Computed values

compound & space group & case & functional & calculated energy gap [eV] & experiment \\
\hline
TaInO2S2 & Cmmm & - & LDA (VWN) & 0.00 & - \\
cerium tin oxide (Ce3SnO8) & C2/m & - & r²SCAN & 2.00 & - \\
SnTiSSe3 & - & atomically thin sheet & PBE & 0.00 & - \\
lead sulfide (PbS) & Fm-3m & at the lattice parameters of PbSe & GW (G0W0 from PBE) & 0.96 & unstrained PbS (Fm-3m): band gap 0.41 eV (powder, diffuse reflectance) \\
ordered AlP0.75As0.25 & R3m & - & HSE06 & 2.04 & - \\
PtCu2Al & R3m & - & rSCAN & 0.00 & - \\
YScInN3 & I4mm & -1% biaxial strain in the (100) plane & WC & 0.50 & - \\
aluminum indium arsenide (Al5InAs6) & Cm & - & PBEsol & 1.33 & - \\